Computed values

Compound	Symmetry	System	Theory	Remark	Result	lab value
InTe	-	nanosheet, +2% in-plane biaxial strain	PW91	-	lowest optical-branch frequency at the BZ center (negative for an imaginary mode) 34.26 cm^-1	-
monoclinic WMoS₄	Pm, no. 6	(001) biaxial strain, ε = -1.2%	PBE+D3(BJ)	-	a 5.616 Å; cell length b 3.147 Å; cell parameter along the c axis 11.89 Å; D_calc 6.489 g/cm³; average nearest-neighbor distance 2.404 Å; shortest W–neighbor distance in the first coordination shell 2.383 Å	-
rhombohedral WTiCGe	R3m, no. 160	-	DFT (PBE)	-	D_calc 9.627 g/cm³; average nearest-neighbor distance 2.275 Å; a 3.107 Å; cell parameter along the c axis 19.58 Å; avg. NN distance at the Ge site (12 neighbors) 2.951 Å	-
trigonal InGa₃TeSe₃	P3m1, no. 156	+3% axial strain in the [112̄0] direction	B3LYP	doubtful: the step to a band edge, which was taken from another method's bands, may not hold here	calculated minimum direct energy gap 0.752 eV	-
cubic K₂TaCl₆	Fm3̄m, no. 225	-	DFT (PBEsol)	doubtful: it includes the strain energy of another functional's geometry	formation enthalpy -1.65 eV/atom	formation enthalpy = -1684 kJ/mol, or -1.939 eV/atom (powder, 298.15 K, National Bureau of Standards evaluation of thermochemical measurements)
cubic Si	Ia3̄, no. 206	-	PET-OMat-S (machine-learned potential)	-	energy relative to the lonsdaleite phase 148.8 meV/atom	-
monoclinic TaNb₃P₄	C2, no. 5	+2% axial strain in the [100] direction	DFT-LDA	-	cell volume per atom 15.5 Å³/atom	-
AlBP2	P3m1	-	PBE+D3(BJ)	-	cell volume per atom 14.0 Å³/atom	-